When HfRaS3 in I4/mcm is calculated with r2SCAN, of the electrons alone, at long wavelengths, the refractive index is 2.776 and the birefringence is 0.016.

We ran r2SCAN, of the electrons alone, at long wavelengths on ReBiCs2O6 in R3 and found that its refractive index is 1.833 and its birefringence is 0.097.

We ran r2SCAN, of the electrons alone, at long wavelengths on HgPbP2Se6 in P-1 and found that its refractive index is 2.776 and its birefringence is 0.607.

We ran r2SCAN, of the electrons alone, at long wavelengths on CaGaAlS4 in I-4 and found that its refractive index is 2.157 and its birefringence is 0.063.

When USc2O5F2 in P4/mmm is calculated with r2SCAN, of the electrons alone, at long wavelengths, the refractive index is 1.904 and the birefringence is 0.109.

When TaNa2SbO6 in P21/c is calculated with r2SCAN, of the electrons alone, at long wavelengths, the refractive index is 2.055 and the birefringence is 0.029.

We ran r2SCAN, of the electrons alone, at long wavelengths on sodium lanthanum oxide in R-3m and found that its refractive index is 1.892 and its birefringence is 0.235.

When MoNbCsO6 in Ima2 is calculated with r2SCAN, of the electrons alone, at long wavelengths, the refractive index is 2.171 and the birefringence is 0.111.

When Ruddlesden-Popper Al2La2SrO7 is calculated with r2SCAN, of the electrons alone, at long wavelengths, the refractive index is 2.015 and the birefringence is 0.000.

We ran r2SCAN, of the electrons alone, at long wavelengths on ZnNi(CN)4 in Cccm and found that its refractive index is 1.677 and its birefringence is 0.295.

We ran r2SCAN, of the electrons alone, at long wavelengths on hexagonal lanthanum oxysulfide and found that its refractive index is 2.206 and its birefringence is 0.016. When it is measured, the refractive index is 2.2 (hexagonal, single crystal).

When Pd3TlO4 in Fm-3m is calculated with r2SCAN, of the electrons alone, at long wavelengths, the refractive index is 3.270 and the birefringence is 0.000.

We ran r2SCAN, of the electrons alone on rock-salt PbSe in Fm-3m and found that its refractive index is 4.193 and its birefringence is 0.000. Experimentally, it has a refractive index of 4.59 (298 K, wavelengths above 3 um).

When ScF3 in Pm-3m is calculated with r2SCAN, of the electrons alone, at long wavelengths, the refractive index is 1.456 and the birefringence is 0.000. In the lab, it shows a refractive index of 1.4 (single crystal, refractometry at 589 nm).

We ran r2SCAN, of the electrons alone on Be4MgS5 in P21 and found that its refractive index is 2.172 and its birefringence is 0.019.

We ran r2SCAN, of the electrons alone on ScAuS2 in R-3m and found that its refractive index is 2.674 and its birefringence is 0.383.